Ag₂CaTe₂ in P3̄m1 by r2SCAN => enthalpy of formation -0.8 eV per atom
(101)-oriented chalcopyrite AlCuTe₂ surface by r2SCAN+rVV10 => surface formation energy 0.6 J/m^2
cubic AlN in F4̄3m by r2SCAN+rVV10 => enthalpy of formation -1.7 eV per atom [expt.: AlN (P63mc): formation enthalpy = -318 kJ/mol (298.15 K)]
MgCu₂SiSeS₃ in Pmn2₁ by r2SCAN => cell volume per atom 19 Å^3/atom
MnGe₂Se₄ in R3̄m by r2SCAN+rVV10 => crystal density 5.62 g cm⁻³, signed distance to the hull of all other phases (positive above) 32 meV per atom, cohesive energy per atom 3.63 eV per atom, total DOS at the Fermi energy 0.26 per eV per atom
LaYO2(O2) in Cm by HSE06 => net magnetization 0.0 μ_B/atom
B20 CoSi in P213 by r2SCAN => bulk elastic modulus 247 GPa [expt.: bulk modulus = 207 GPa]
MgIn8 in I4/mmm by r2SCAN => cell volume per atom 25 Å^3/atom
GaTi₃C in Cmcm by r2SCAN => enthalpy of formation -0.8 eV per atom
V₂SnO₇ in Pa3̄ by HSE06 => computed lowest direct bandgap 4.28 eV
Al₂BaSiS₆ in P1 by HSE06 => net magnetization 0.0 μ_B/atom
NaCa2Cl5 in Cmcm by r2SCAN => cell volume per atom 30 Å^3/atom
trirutile WCr₂O₆ by r2SCAN+U => bulk elastic modulus 233 GPa
antiperovskite Li₃OCl by AFQMC on the volume (with the RPA's size correction) => bulk modulus from auxiliary-field quantum Monte Carlo 61.2 GPa, volume from auxiliary-field quantum Monte Carlo 11.38 Å^3/atom, volume correction ΔV/V from AFQMC -0.3 %
Sr2Sc2O5 in Ima2 by r2SCAN => modulus of rigidity (G) 58 GPa, Young's modulus 150 GPa
(221)-oriented L12 Ir₃Ta surface by r2SCAN => surface formation energy 3.2 J/m^2
(101)-oriented GaAg₂BO₄ surface in I4̄ by r2SCAN => surface formation energy 0.6 J/m^2
ZnCu₂Cl₄ in I4̄2m by r2SCAN => net magnetization 0.0 μ_B/atom
AlInTe₃ in Cm by diffusion Monte Carlo on cohesion (with LDA's fixed nodes) => diffusion Monte Carlo cohesive energy 3.20 eV per atom
Sn₂Co₂₁B₆ in Fm3̄m by PBEsol => modulus of rigidity (G) 106 GPa, Young's modulus 278 GPa
(101̄2)-oriented CrBa₃N₃ surface in P6₃/m, treated as non-magnetic by r2SCAN => surface formation energy 0.6 J/m^2
Ga₂Pt₃Er in P6₃/mmc by r2SCAN (remark: 4f levels left out) => computed bandgap energy 0.0 eV
ZrCrN₂ in Pnma by r2SCAN => enthalpy of formation -1.4 eV per atom
RhSmGe₃ in I4mm by r2SCAN => cell volume per atom 19 Å^3/atom
Ti₃AsN in Cmcm by r2SCAN => bulk elastic modulus 185 GPa
Sr2CoRuO6 in C2/m by r2SCAN => cell volume per atom 12 Å^3/atom
Mg4HgS5 in I4/m by r2SCAN => enthalpy of formation -1.3 eV per atom
Bi₂SeO₁₀Te₂ in C2/c by r2SCAN => cell volume per atom 16 Å^3/atom [expt.: volume = 14.83 Å³/atom (173 K, diffraction)]
(103)-oriented ZnCo₂Zr₃ surface in P4/mmm by r2SCAN => surface formation energy 1.9 J/m^2
(201)-oriented NiHoGe surface in Pnma, treated as non-magnetic by r2SCAN => surface formation energy 1.5 J/m^2
(021)-oriented NbTi₂Si surface in Cmcm by r2SCAN => surface formation energy 2.4 J/m^2
(112̄0)-oriented Co₂Fe₂Ge surface in R3̄m by r2SCAN => vacuum work function 4.8 eV